Task: estimate the PBEsol result for a Mn substitutional on Zn (Mn_Zn) in magnesium zinc oxide MgZn2O3 in Imm2 (with 10% manganese) (remark: doubtful).
Answer: computed largest gap near E_F 0.642 eV
Experiment gives MgZn2O3 (alloy, P63mc) a band gap of 3.99 eV (film, optical transmission).

Task: estimate the PBEsol result for GeSi9 in Cm (remark: doubtful: the k-points may have missed a band edge, or a crossing of bands).
Answer: computed largest gap near E_F 0.559 eV and computed HOMO-LUMO gap 0.559 eV

Task: estimate the PBEsol result for Ge2Sn3SiN8 in Pm.
Answer: computed largest gap near E_F 1.002 eV and computed HOMO-LUMO gap 1.002 eV

Q: What does HSE06 give for a neutral Si-on-Ge antisite (site 6 of 8) in SnSi3Ge4 in P1 (32-atom cell)?
A: The computed largest gap near E_F is 0.611 eV and the computed HOMO-LUMO gap is 0.611 eV.

Task: estimate the HSE06 result for an O substitutional on N (O_N) (site 2 of 3) in gallium aluminum nitride GaAl5N6 in P31m (1 out of 18).
Answer: computed largest gap near E_F 3.369 eV, computed HOMO-LUMO gap 0.955 eV, net magnetic moment of the simulation cell (spin only) 0.981 Bohr magnetons and largest local magnetic moment (spin contribution) 0.278 Bohr magnetons

Task: estimate the r2SCANh result for neutral Mo on the S site (Mo_S) in molybdenum sulfide selenide (MoSeS) in P-3m1 (+3.6% biaxial strain in the (0001) plane of the ordered structure, 24-atom supercell) (remark: doubtful: the cells may differ in a second way, such as a distortion that only some of them made, so their differences needn't come from the stated change).
Answer: computed largest gap near E_F 0.598 eV and computed HOMO-LUMO gap 0.598 eV
In the lab, MoSeS (P3m1) shows an optical gap of 1.68 eV (film, 1 layer, photoluminescence).

Q: What does rVV10 give for an isolated sheet of SnSb2Te4 (at an in-plane biaxial strain of +1%)?
A: The computed largest gap near E_F is 0.559 eV and the computed HOMO-LUMO gap is 0.559 eV.

Task: estimate the r2SCANh result for a neutral missing Si atom (v_Si) (site 1 of 3) in silicon carbide (SiC) in P3m1 (24-site supercell) (remark: doubtful).
Answer: computed largest gap near E_F 0.796 eV
In experiments on undoped SiC (hexagonal, P63mc), the band gap is 2.86 eV (single crystal).

Task: estimate the PBEsol0 result for a neutral missing Al atom (v_Al) in lithium aluminum hydride (LiAlH4) in Cmm2 ((110)-oriented, in-plane biaxial strain of +0.75%, supercell size 48 atoms).
Answer: computed largest gap near E_F 3.739 eV, computed HOMO-LUMO gap 3.739 eV, net magnetic moment of the simulation cell (spin only) 3 Bohr magnetons and largest local magnetic moment (spin contribution) 0.239 Bohr magnetons

Task: estimate the r2SCAN result for an In substitutional on Sn (In_Sn) (site 2 of 2) in zinc cadmium tin oxide ZnCdSn2O6 in R3 (1 out of 8).
Answer: computed largest gap near E_F 1.852 eV and computed HOMO-LUMO gap 0.000 eV

Q: What does PBE0@PBE give for a neutral S vacancy (site 2 of 5) in Hg2Zn3S5 in Cm (30-atom cell)?
A: The computed largest gap near E_F is 2.105 eV and the computed HOMO-LUMO gap is 2.105 eV.

Task: estimate the PBE result for Ge substituting for In in InGaZnO4 in R3m (1 in 4).
Answer: computed largest gap near E_F 0.932 eV and computed HOMO-LUMO gap 0.000 eV
Measurements on undoped InGaZnO4 (R-3m) find a band gap of 3.5 eV (single crystal).

Task: estimate the PBEsol result for a neutral missing O atom (v_O) (site 2 of 4) in HZO (HfZrO4) in Pc (24-site supercell).
Answer: computed largest gap near E_F 2.620 eV and computed HOMO-LUMO gap 0.972 eV

Task: estimate the HSE06 result for In3PAs2 in P3m1.
Answer: computed largest gap near E_F 0.723 eV and computed HOMO-LUMO gap 0.723 eV
In the lab, In3PAs2 (alloy, F-43m) shows a band gap of 0.7 eV (0 K, transmission edge and photoluminescence).

Task: estimate the HSE06@PBE result for a neutral O interstitial (O_i) in gallium aluminum arsenide Ga3Al5As8 in P3m1 (48-site supercell).
Answer: computed largest gap near E_F 1.583 eV and computed HOMO-LUMO gap 1.583 eV

Task: estimate the HSE06 result for a Bi substitutional on S (Bi_S) in a sheet of WSSe (1 out of 12) (remark: doubtful: the k-mesh, or the interpolation on it, may be too coarse).
Answer: computed largest gap near E_F 1.434 eV

Q: What does PBE give for neutral interstitial Pb (Pb_i) in Pb2SSe in R-3m (28-site supercell)?
A: The computed largest gap near E_F is 0.255 eV and the computed HOMO-LUMO gap is 0.255 eV.
Experiment gives undoped PbS0.5Se0.5 (alloy, Fm-3m) a band gap of 0.33 eV (300 K).

Task: estimate the r2SCAN result for an isolated sheet of Bi2InSbS2Te4.
Answer: computed largest gap near E_F 1.083 eV and computed HOMO-LUMO gap 1.083 eV

Q: What does r2SCAN give for a neutral N vacancy in wurtzite AlN in P63mc (36-atom cell)?
A: The computed largest gap near E_F is 2.951 eV and the computed HOMO-LUMO gap is 0.000 eV.
As measured, undoped AlN (wurtzite, P63mc) has a band gap of 6.2 eV (298 K).

Q: What does WC give for the hafnium zirconium oxide Hf3ZrO8 in Pmm2?
A: The computed largest gap near E_F is 4.300 eV and the computed HOMO-LUMO gap is 4.300 eV.

Q: What does BLYP give for a Hg substitutional on B (Hg_B) in BAl3N4 in P-43m (1 out of 4) (remark: doubtful: the moment doesn't fit the electron count, so bands are partly filled on this k-mesh)?
A: The computed largest gap near E_F is 3.310 eV and the computed HOMO-LUMO gap is 0.000 eV.

Task: estimate the PBE result for SrC2N2S2 in C2/c.
Answer: computed largest gap near E_F 3.773 eV and computed HOMO-LUMO gap 3.773 eV

Q: What does PBE give for a neutral missing Ba atom (v_Ba) in barium lead titanium oxide Ba2PbTiO6 in Cm (30-site supercell) (remark: doubtful)?
A: The computed largest gap near E_F is 0.664 eV.

Task: estimate the HSE03 result for a neutral missing O atom (v_O) (next to 1 Cd and 3 In) in magnesium cadmium indium oxide MgCdIn4O8 in F-43m (28-site supercell).
Answer: computed largest gap near E_F 1.136 eV and computed HOMO-LUMO gap 1.136 eV